Hf3SSe2Te3 [P3m1] (-0.8% biaxial strain in the (0001) plane) was studied in LDA, where its electronic DOS in a window of about ±0.2 eV centered on the Fermi energy equals 0.242 states/eV per atom.
Ruddlesden–Popper SRO327 [#139] ((110) biaxial strain, ε = -2%) was studied in GGA-PBEsol, where its electronic DOS in a window of about ±0.4 eV centered on the Fermi energy equals 0.441 states/eV per atom, its spin polarization ratio near the Fermi energy equals -20.00 %, its max. atomic spin moment m_s equals 1.057 μB, its strain-induced change in total energy equals 8.037 meV/atom and its avg. in-plane stress (+ = tension) equals -5.415 GPa.
L12 TiPd3 ((111) biaxial strain, ε = -2.4%) was studied in LDA, where its volume per atom equals 14 Å³/atom. When unstrained TiPd3 (Pm-3m) is measured, the volume is 13.94 Å³/atom (diffraction).
Within LAK, MoTlCl6 [#225] is found to have a magnetic moment per atom of 0.1 μ_B/atom.
C8H18N2O4 [#12] (at a pressure of 1 GPa) was studied in rVV10, where its average electron effective mass equals 2.23 m_e.
Within GGA-PBEsol, NiMgAs [#216] (lattice parameters set to NiZnAs values) is found to have a c44 of 50.96 GPa, a max. atomic spin moment m_s of 0.000 μB, a Voigt-Reuss-Hill Poisson ratio ν_VRH of 0.335, a polycrystalline P-wave velocity of 5.838 km/s, a speed of sound (shear waves, polycrystal) of 2.910 km/s and a Debye temperature (elastic) of 397.2 K.
Within SevenNet-l3i5 (machine-learned potential), iron(II) carbodiimide [#63] (remark: doubtful) is found to have a highest Γ-point phonon frequency of the simulation cell of 2244 cm⁻¹.
Within HSE, PtZn7 [Fm-3m] (+1.5% biaxial strain in the (110) plane) is found to have a computed E_gap of 0.0 eV.
Hg3Bi2S2Cl8 [#12] was studied in PBEsol+D3(BJ), where its computed minimum direct band gap equals 2.955 eV. Measurements on Hg3Bi2S2Cl8 (C2/m) find an optical gap of 3.26 eV (at an unstated temperature, by optical measurement).
Ba2IrAu [#160] was studied in HSE, where its computed E_gap equals 0.0 eV.
Within r²SCAN, Cr2BiTe6 [P-31m] (no spin) (remark: doubtful: it includes the strain energy of another functional's geometry) is found to have an energy difference ΔE relative to the ferromagnetically initialised solution of 1636 meV per Cr atom.
Within HSE, SnSiO4 [#216] is found to have a ΔE_f of -2.1 eV/atom.
Y2Ir6Al [#12] was studied in SG4, where its electronic DOS in a window of about ±0.2 eV centered on the Fermi energy equals 0.716 states/eV per atom.
Within HSE, ZnGa2GeO6 [#146] (lattice parameters set to ZnIn2GeO6 values) is found to have a computed E_gap of 3.1 eV.
Within r2SCAN+SOC, copper sulphate [#82] (remark: doubtful: the cells may be in different spin or electronic states, so their differences needn't come from the stated change) is found to have a magnetic moment per atom of 0.2 μ_B/atom.
V4ZnAlC2 [#187] was studied in r²SCAN, where its length of lattice vector a equals 2.897 Å, its lattice parameter c equals 13.04 Å, its mass per unit volume equals 5.609 g/cm^3, its average nearest-neighbor distance ⟨d_NN⟩ equals 2.182 Å, its shortest bond length from Al to its first coordination sphere equals 2.735 Å and its distance from Al to its farthest first-shell neighbor equals 2.897 Å.